Simulation summary

- HfVCSi [R3m]: r2SCAN magnetization M 0.22 μB/atom
- rhombohedral Mn2NiAuAs2 [R3m], on the lattice of Mn2NiAuSb2: LAK DOS within ~0.2 eV of E_F 0.270 states/eV per atom, electron spin polarization in an energy window around E_F 60.68 %, largest atomic spin magnetic moment 4.324 μ_B
- orthorhombic Co2RuSi6 [Immm]: PBE crystal density 5.263 g/cm³, mean nearest-neighbor separation 2.339 Å, a 3.811 Å, unit cell dimension b 5.647 Å, unit cell dimension c 11.36 Å, mean distance between the ruthenium site and the 8 closest atoms 2.453 Å
- GaAl4As5 [R3m], +2.4% uniaxial strain along [0001]: PBEsol a 3.997 Å, unit cell dimension c 50.33 Å, crystal density 3.951 g/cm³, mean nearest-neighbor separation 2.464 Å, shortest As–X distance (X in the first shell) 2.462 Å, maximum first-shell As–neighbour separation r_max 2.495 Å
- tetragonal BaCaSn2O6 [P4/mmm], on the lattice of BaPbSn2O6: PBEsol (remark: doubtful: the gap is so narrow that the bands may be inverted) electron band mass 0.12 m₀
- WReO6, sheet, +2.4% biaxial strain in its plane: PBE mean nearest-neighbor separation 1.826 Å, geometric thickness (center to center of the outermost atoms) 6.238 Å, shortest W–X distance (X in the first shell) 1.691 Å, maximum first-shell W–neighbour separation r_max 2.002 Å
- orthorhombic Sr2CaF6 [Immm]: r2SCAN electron band mass 0.54 m₀
- orthorhombic In4PAs3 [Pmm2], +2.4% biaxial strain in the (001) plane: PBEsol volume 28.0 Å^3/atom
- Sn2SSe [Pmm2]: PBE a 4.197 Å, unit cell dimension b 5.966 Å, unit cell dimension c 4.297 Å, crystal density 5.378 g/cm³, mean nearest-neighbor separation 2.855 Å, shortest Sn–X distance (X in the first shell) 2.776 Å
- orthorhombic Na4AgF3Br2 [Immm], +1% uniaxial strain along [010]: PET-MAD-S 1.6+D3(BJ) (machine-learned potential) volume 17.9 Å^3/atom
- tetragonal KLaHf2O6 [I-42m], +1.5% uniaxial strain along [001]: MACE-MPA-0+D3(BJ) (machine-learned potential) (remark: without LO-TO splitting) highest Γ-point phonon frequency 757 cm⁻¹
- orthorhombic BN (boron nitride) [Fmm2], -3% uniaxial strain along [001]: LDA volume 8.3 Å^3/atom; vs observed: unstrained BN (F-43m): volume = 5.91 Å³/atom (diffraction)
- trigonal Bi8Se3S [P3m1]: GFN1-xTB (tight binding) (remark: doubtful: it relaxed to a cell whose proportions differ from the given one's by over 8%) elastic constant C11 89.19 GPa, elastic constant C12 98.13 GPa, elastic constant C13 82.43 GPa, elastic constant C33 100.1 GPa, elastic constant C44 -80.99 GPa
- orthorhombic TiTaSiGe [Pmmn], +2.4% biaxial strain in the (100) plane: r2SCAN volume 16.1 Å^3/atom
- CdI2 (cadmium iodide), atomically thin sheet: SCAN calculated minimum direct band gap 3.052 eV
- trigonal Sn5Ge7 [P3], +3.6% shear strain between [0001] and [11-20]: PBE DOS within ~0.4 eV of E_F 0.125 states/eV per atom, elastic strain energy 2.976 meV per atom, stress in shear 0.908 GPa
- 211 MAX phase Nb2AlC: PBE E_f -0.60 eV/atom
- orthorhombic Mn2Fe3 [Fmmm], -3.6% biaxial strain in the (001) plane, other dimensions held: MACE-MPA-0 (machine-learned potential) elastic strain energy 28.26 meV per atom, average in-plane normal stress (+ tensile, − compressive) -13.09 GPa
- KLuSn2O6 [Amm2]: PBE volume 13.8 Å^3/atom
- Mn3Al9P [P63/mmc]: PBE volume 14.0 Å^3/atom
- monoclinic Co5AgCu2 [Pm]: PBE DOS within ~0.2 eV of E_F 1.020 states/eV per atom, electron spin polarization in an energy window around E_F -71.60 %, largest atomic spin magnetic moment 1.715 μ_B
- orthorhombic Li4SnSiAs4 [Amm2], on the lattice of Li4SnSiP4: PBE DOS within ~0.2 eV of E_F 0.220 states/eV per atom
- hexagonal LaYH6O6 [P-6]: MACE-MPA-0 (machine-learned potential) (remark: doubtful: the cell is unstable against strain in DFT) elastic constant C44 2.27 GPa, Voigt-Reuss-Hill Poisson ratio ν_VRH 0.417
- monoclinic NbTiO4 [Pc]: PBEsol volume 9.8 Å^3/atom